Calculated properties

Within r2SCAN meta-GGA, Sr5Ru4O15 (space group P-3c1) is found to have a band gap pressure coefficient of -23.6 meV/GPa, a theoretical ∂Eg/∂(ln V) of 3.08 eV, a theoretical logarithmic volume derivative of the minimum direct bandgap of 3.08 eV, a log-log slope of magnetic moment versus volume of 0.49 and a B of 130 GPa.
LuWO4 (space group P2/c, #13) was studied in r2SCAN+U, where its band gap pressure coefficient equals -2.0 meV/GPa, its theoretical ∂Eg/∂(ln V) equals 0.35 eV, its theoretical logarithmic volume derivative of the minimum direct bandgap equals 0.45 eV, its log-log slope of magnetic moment versus volume equals 0.12 and its B equals 174 GPa.
Within r2SCAN+rVV10, C14H4S12 (space group P-1, #2) is found to have a band gap pressure coefficient of -176 meV/GPa, a theoretical ∂Eg/∂(ln V) of 2.41 eV, a theoretical logarithmic volume derivative of the minimum direct bandgap of 2.12 eV and a B of 13.7 GPa.
Within r2SCAN+U, layered LiFeO2 (space group R-3m) is found to have a band gap pressure coefficient of -11.0 meV/GPa, a theoretical ∂Eg/∂(ln V) of 1.39 eV, a theoretical logarithmic volume derivative of the minimum direct bandgap of 1.14 eV, a log-log slope of magnetic moment versus volume of 0.01 and a B of 127 GPa. When LiFeO2 (disordered rock salt, Fm-3m) is measured, the bulk modulus is 152.8 GPa (300 K, synchrotron powder XRD).